Calculated properties

| compound | symmetry | case | measured | functional | remark | result |
|---|---|---|---|---|---|---|
| AgCuTlInS4 | I-4 | - | - | DFT-PBEsol | without LO-TO splitting | highest Γ-point phonon frequency 313 cm^-1 |
| Cd2SiGeP2Bi2 | C2 | - | - | PET-OMat-S (machine-learned potential) | - | polycrystalline transverse sound velocity 1.734 km/s; elastic-constant Debye temperature TD 189.7 K |
| C3V4 | C2/m | - | - | PET-MAD-S 1.6 (machine-learned potential) | - | elastic-constant Debye temperature TD 737.8 K |
| LaPd2Sn | R-3m | - | - | DFT-HSE06 | - | V/N 22.3 Å^3/atom |
| NbPdTa | P4/nmm | - | - | DFT-PBEsol | - | V/N 16.6 Å^3/atom |
| Mo2Ta | P4/nmm | - | - | DFT-PBEsol | - | near-Fermi-level density of states (DOS, window half-width ≈ 0.2 eV) 0.438 states/eV per atom; isotropically averaged Drude plasma energy 6.699 eV; unscreened plasma energy in the basal plane 7.055 eV; free-carrier plasma energy in the c direction 5.922 eV; orientationally averaged ρλ figure of merit 9.484 10⁻¹⁶ Ω m²; in-plane ρλ product 8.678 10⁻¹⁶ Ω m² |
| Au5Sn | C2/m | - | - | DFT-HSE06 | - | near-Fermi-level density of states (DOS, window half-width ≈ 0.2 eV) 0.225 states/eV per atom |
| Al5Rh | P-62m | - | - | MACE-MPA-0 (machine-learned potential) | - | ΔEf -0.34 eV/atom |
| Si2Sn | I-4m2 | (001)-plane biaxial strain: -1% | - | DFT-PBEsol | - | energy relative to the unstrained structure 1.988 meV per atom; average in-plane normal stress (+ tensile, − compressive) -1.240 GPa |
| Bi4CdGa4Se | R3m | - | - | PET-OMat-S+D3(BJ) (machine-learned potential) | without LO-TO splitting | highest Γ-point phonon frequency 219 cm^-1 |
| AgCu5 | P4/mmm | - | - | DFT-PBEsol | - | ΔEf 0.05 eV/atom |
| CaPd2Sn | R-3m | [1-100] axis strained uniaxially by +1.5% | - | DFT-PBEsol | without LO-TO splitting | highest Γ-point phonon frequency 230 cm^-1 |
| Bi2Pd | Fm-3m | - | - | DFT-r2SCAN | without LO-TO splitting | highest Γ-point phonon frequency 109 cm^-1 |
| zinc oxide | P6_3mc | (11-20)-plane biaxial strain: +0.5% | unstrained ZnO (wurtzite, P63mc): band gap 3.2 eV | r²SCAN0 | - | calculated smallest direct gap 3.448 eV; energy relative to the unstrained structure 0.392 meV per atom; average in-plane normal stress (+ tensile, − compressive) 1.082 GPa |
| BaNaO6WY | F-43m | - | - | WC | doubtful: it includes the strain energy of another functional's geometry | ΔEf -2.85 eV/atom |
| 2H-tungsten disulfide | - | - | thermal conductivity 53 W/(m K) (bilayer), thermal conductivity 124 W/(m K) (in the basal plane, 295 K), thermal conductivity 2.9 W/(m K) (along c, 295 K, frequency-domain thermoreflectance) | PET-OMat-S+D3(BJ) (machine-learned potential) | - | orientation-averaged phonon thermal conductivity at 300 K 128.7 W/(m K); κph(300 K) perpendicular to the c axis 191.7 W/(m K); κph ∥ c at 300 K 2.592 W/(m K); directionally averaged lattice thermal conductivity at 300 K without isotope scattering 179.7 W/(m K) |